| Compound | Space group | Case | Functional | Atomic volume [Å³ per atom] | lab value |
|---|---|---|---|---|---|
| Ni2PdTi6W3 | Immm, orthorhombic | - | HSEsol | 14.4 | - |
| AlGe3Sr2 | P-6m2, hexagonal | - | DFT (LDA) | 24.0 | - |
| CdHg2S5Zn2 | R3m, rhombohedral | - | DFT-PBEsol | 22.7 | - |
| BiSb3SeTe5 | Pm, monoclinic | - | DFT (LDA) | 30.9 | - |
| In2Ni3Se2 shandite | - | at 16 GPa | DFT-PBEsol | 14.6 | - |
| zircon-type LuVO4 | I41/amd | -1.2% uniaxial strain along [001] | r2SCAN+D3(BJ)-ATM+SOC | 12.6 | unstrained LuVO4 (I41/amd): volume 12.80 Å³/atom (298 K, diffraction) |
| RuTiV2 | F-43m, cubic | at 6 GPa | DFT-r2SCAN | 13.4 | - |
| Hf2N3V2 | Imm2, orthorhombic | - | r2SCAN+SOC | 11.5 | - |